spinel N4Sn3 [Fd-3m] by vdW-DF-cx => volume 13.8 Å³/atom
rhombohedral Sb2Te3 [R-3m] by PBE+D3(BJ) => volume 31.5 Å³/atom [experimental value: volume 31.97 Å³/atom (302 K, diffraction)]